DFT results

| compound | theory | atomic volume [Å3/atom] | lab value |
|---|---|---|---|
| delafossite CuLaO$_{2}$ | r2SCAN | 18.1 | volume = 18.10 Å³/atom (diffraction) |